DFT results

Formula & Space group & System & Theory & Remark & Result & experiment \\
\hline
PbMg$_2$SiPAs$_3$ & P1 & - & WC & - & hole effective mass (harmonic mean over directions) 0.185 m0 & - \\
CuBiSeO & P4/nmm & biaxially strained by -0.75% in the (001) plane & PBEsol & doubtful & c-axis lattice thermal conductivity at 300 K 0.961 W/mK & unstrained CuBiSeO (P4/nmm): thermal conductivity = 1.3 W/(m K) (polycrystal, 97.5% dense, 295 K, less the electrons' part, laser flash with Debye-model heat capacity) \\
Li$_3$Na$_3$H$_4$At$_2$ & C222 & - & r2SCAN & - & density 3.999 g/cm3; mean NN distance 2.276 Å; unit-cell edge length a 6.218 Å; lattice constant b 11.01 Å; c-axis length 6.233 Å; average nearest-neighbor distance around Na (CN = 2) 2.392 Å & - \\
Al$_2$B$_3$N$_5$ & I$\bar{4}$m2 & - & PBEsol & without LO-TO splitting & highest phonon wavenumber at q = 0 (without LO–TO splitting) 1118 1/cm & - \\
GaNiTi & I4mm & - & r2SCAN & - & density of electronic states g(E) within roughly 0.2 eV on either side of the Fermi level 0.862 states/eV per atom; average v$_F$ 2.773 10⁵ m/s; Drude ħω_p (rms average over x, y and z) 3.920 eV; basal-plane Drude plasma energy ħω_p 3.566 eV; ħω_p,c 4.547 eV; direction-averaged resistivity scaling figure of merit (ρ$_{0λ}$) 11.86 10⁻¹⁶ Ω m² & - \\
TaZrSi$_2$ & Pmc2$_1$ & - & TM & - & mean atomic volume 16.1 Å3/atom & - \\
ordered Ga$_{0.4}$Al$_{0.6}$P & I$\bar{4}$m2 & - & HSE06 & - & calculated band-gap energy 2.30 eV & - \\
CH$_2$ClF & P2$_1$ & - & rVV10 & doubtful: two programs disagree under rVV10 & mean atomic volume 12.8 Å3/atom & volume = 13.39 Å³/atom (30 K, diffraction) \\